| formula | symmetry | system | method | remark | result | experiment |
|---|---|---|---|---|---|---|
| ScNb<sub>2</sub>VB<sub>4</sub> | P1 | P1 site ordering, fraction of unlike pairs = 59% | revPBE | doubtful: it includes the strain energy of another functional's geometry | formation energy -0.70 eV per atom | - |
| hexagonal-diamond Ge | P63/mmc | +1.5% shear strain between [1-100] and [0001] | GFN1-xTB (tight binding) | - | lowest optical phonon at the zone centre (negative if imaginary) 49.15 cm⁻¹ | - |
| zircon-type YAsO<sub>4</sub> | I4<sub>1</sub>/amd | uniaxially strained by +1.6% along [100], zero transverse strain | PBE | - | lowest optical phonon at the zone centre (negative if imaginary) 105.6 cm⁻¹; mean electronic relative permittivity 3.583; long-wavelength refractive index (mean over directions) 1.893 | - |
| TiMoS<sub>4</sub> | P-6m2 | - | PBE+D3(BJ) | - | shear modulus (Hill average) 31.60 GPa; Young's modulus (Hill average) 79.88 GPa; elastic constant C11 187.7 GPa; elastic constant C12 59.77 GPa; elastic constant C13 11.02 GPa; elastic constant C33 61.86 GPa | - |
| simple cubic Sb | - | external pressure of 1 GPa | PBE | - | volume 29.6 Å³ per atom | Sb (Pm-3m) at ambient pressure: volume 31.55 Å³/atom (diffraction) |
| ZnSnO<sub>2</sub> | - | isolated sheet | LDA | - | computed band gap 2.39 eV | - |
| ZrMoO<sub>5</sub> | I4mm | external pressure of 8 GPa | PBEsol | - | change in volume -6.462 % | - |
| C | R-3m | (0001) plane strained biaxially by +2.4% | GFN1-xTB (tight binding) | - | volume 9.1 Å³ per atom | unstrained C (Fd-3m): volume 5.67 Å³/atom (diffraction) |
| InGa<sub>2</sub>P<sub>2</sub>As | Imm2 | +1.2% [100] uniaxial strain | HSE06@PBE | - | computed band gap 1.52 eV | - |
| ordered Sb<sub>2</sub>Se<sub>0.5</sub>S<sub>2.5</sub> | P2<sub>1</sub>/m | - | PBE0@PBE | - | computed band gap 2.22 eV | - |
| γ-GaSe | R3m | -0.75% biaxial strain in the (0001) plane | PBEsol0 | - | computed smallest direct gap 2.283 eV | unstrained GaSe (R3m): band gap 2.0 eV |
| In<sub>3</sub>GaSe<sub>3</sub>S | P3m1 | (0001) plane strained biaxially by -1% | rVV10 | - | energy relative to the unstrained cell 1.354 meV/atom; mean in-plane stress, positive in tension -0.790 GPa | - |
| perovskite KTaO<sub>3</sub> | - | (001) plane strained biaxially by +1% | GW (G0W0@PBE) | - | computed smallest direct gap 3.781 eV | unstrained KTaO3 (Pm-3m): smallest direct gap 4.35 eV (single crystal, spectroscopic ellipsometry) |
| Pb<sub>2</sub>NiN<sub>2</sub> | I4/mmm | - | vdW-DF2 | - | volume 20.3 Å³ per atom | - |
| PdNi | R-3m | -1.5% [11-20] uniaxial strain | PBE | - | mean transverse strain 0.472 % | - |
| GdFeO3-type LaTiO<sub>3</sub> | - | - | PBEsol | - | volume 12.0 Å³ per atom | volume 12.52 Å³/atom (diffraction) |